DFT results

yttrium orthoaluminate [Imma] | B3LYP+D3(BJ)-ATM | calculated VBM–CBM gap 6.45 eV
strontium aluminum niobate [P4/mmm], -3% biaxial strain in the (100) plane | rSCAN | atomic volume 11.7 Å³ per atom
VTaO4 [Cmc21] | PBE (remark: not the ground state; doubtful) | direction-averaged hole mass mh (harmonic mean) 5.959 m_0 | highest spin moment of any atom 1.535 μ_B
ordered Sc0.75Al0.25N [Pmmm], +1.5% biaxial strain in the (100) plane, other dimensions held | HSE03 | calculated VBM–CBM gap 1.20 eV
LaRu6Si4Y [Pmmm], -3% biaxial strain in the (010) plane | PET-OMat-S (machine-learned potential) | strain energy 27.41 meV/atom | avg. in-plane stress (+ = tension) -9.341 GPa
NbNi9In2 [P4/mmm], on the lattice of NbNi9Al2 | PBE (remark: doubtful) | density of electronic states g(E) within roughly 0.4 eV on either side of the Fermi level 0.497 states/eV per atom
bismuth(III) selenide, two-dimensional crystal | r2SCAN | electron band mass 0.16 m_0
HfMo2N3 [P63/mmc] | PET-OMat-S (machine-learned potential) | atomic volume 10.7 Å³ per atom
LaLuO8Ta2 [C2], -2.4% biaxial strain in the (100) plane | LDA (remark: doubtful) | direction-averaged hole mass mh (harmonic mean) 2.572 m_0
cubic perovskite MoO3Pb [Pm-3m] | PBEsol | E_form -1.61 eV/atom
hexagonal La2O3 [P-3m1], -1.6% biaxial strain in the (0001) plane | PET-OMAD-S (machine-learned potential) (remark: doubtful: it relaxed to a cell whose proportions differ from the given one's by over 8%) | strain energy 4.085 meV/atom | avg. in-plane stress (+ = tension) -1.575 GPa
MgHgZnTe3 [Imm2], -2% uniaxial strain along [010] | PBEsol | unit-cell parameter a 4.464 angstrom | b 4.392 angstrom | unit-cell parameter c 19.31 angstrom | ρ_calc 5.905 g/cc | nearest-neighbor distance averaged over all atoms 2.709 angstrom | distance from zinc to the closest atom in its first coordination shell 2.645 angstrom
ordered LaGa0.5Al0.5O3 [P4/mmm] | PET-OMat-S (machine-learned potential) (remark: without LO-TO splitting) | maximum zone-center phonon frequency (no LO-TO splitting) 665 1/cm
ordered Mg0.5Cd0.5GaAlO4 [Imm2], +2% uniaxial strain along [100] | PBEsol | electron band mass 0.28 m_0
Pb3S2Se [P-3m1], +1.6% biaxial strain in the (0001) plane | mBJ | calculated VBM–CBM gap 0.71 eV
CaI2 [Pnnm], +1.6% uniaxial strain along [010], other dimensions held | r2SCAN | strain energy 0.993 meV/atom | uniaxial stress (+ tensile, − compressive) 0.471 GPa
CuSb2Si [P4/mmm] | PBEsol (remark: doubtful) | density of electronic states g(E) within roughly 0.2 eV on either side of the Fermi level 0.484 states/eV per atom | Fermi-surface average of vF 10.07 10⁵ m/s
H6Na2Pt [Fm-3m] | vdW-DF | atomic volume 11.4 Å³ per atom
Al8TaTi3 [Imm2] | r2SCAN | atomic volume 15.7 Å³ per atom
Ta2WMoSe8 [Pmm2] | r2SCAN+rVV10 | atomic volume 21.5 Å³ per atom
pyrite-type ruthenium disulfide [Pa-3], +0.75% biaxial strain in the (001) plane | TPSS | calculated minimum direct band gap 1.018 eV; vs experimental value: unstrained RuS2 (Pa-3): smallest direct gap = 1.85 eV
Bi2SeTe2, two-dimensional crystal, +1.5% biaxial strain in its plane | r2SCAN | direction-averaged hole mass mh (harmonic mean) 0.673 m_0 | strain energy 3.413 meV/atom | average in-plane stress (tensile positive) 1.150 N/m
sodium metaphosphate [R3m], on the lattice of AgPO3 | rev-vdW-DF2 | C11 54.96 GPa | C12 24.36 GPa | C13 5.83 GPa | C33 45.32 GPa | C44 -4.52 GPa
Al2GaNP2 [P3m1], at 4.5 GPa | PET-OMAD-S+D3(BJ) (machine-learned potential) | atomic volume 16.1 Å³ per atom
ordered Mg0.75Hg0.25S0.25Te0.75 [Pmm2] | PBE0+D3(BJ)-ATM | calculated minimum direct band gap 2.624 eV
Fe2Ta [P6_3/mmc] | SevenNet-l3i5 (machine-learned potential) | E_form -0.25 eV/atom; vs experimental value: formation enthalpy = -57.8 kJ/mol
B2 ZrRu [Pm-3m], at 8 GPa | r2SCAN | atomic volume 16.7 Å³ per atom; vs experimental value: ZrRu (Pm-3m) at ambient pressure: volume = 17.16 Å³/atom (diffraction)
CdGePSb [R3m], on the lattice of CdGePAs | PBEsol | nearest-neighbor distance averaged over all atoms 2.442 angstrom | average of the 4 shortest interatomic distances from the Sb site 2.620 angstrom
ReS2Se2W [P-6m2] | r2SCAN | density of electronic states g(E) within roughly 0.2 eV on either side of the Fermi level 0.311 states/eV per atom | spin polarisation of the electronic states near the Fermi level 64.78 % | highest spin moment of any atom 0.744 μ_B
ordered Hg0.5Mg0.5Se [P3m1] | HSEsol | calculated VBM–CBM gap 1.05 eV
ilmenite-type cadmium metastannate, +3% uniaxial strain along [0001] | LDA | mean transverse strain ε_trans -0.736 %
ThRh2Si2 [I4/mmm], +2.4% biaxial strain in the (100) plane | PBEsol+SOC | density of electronic states g(E) within roughly 0.2 eV on either side of the Fermi level 0.545 states/eV per atom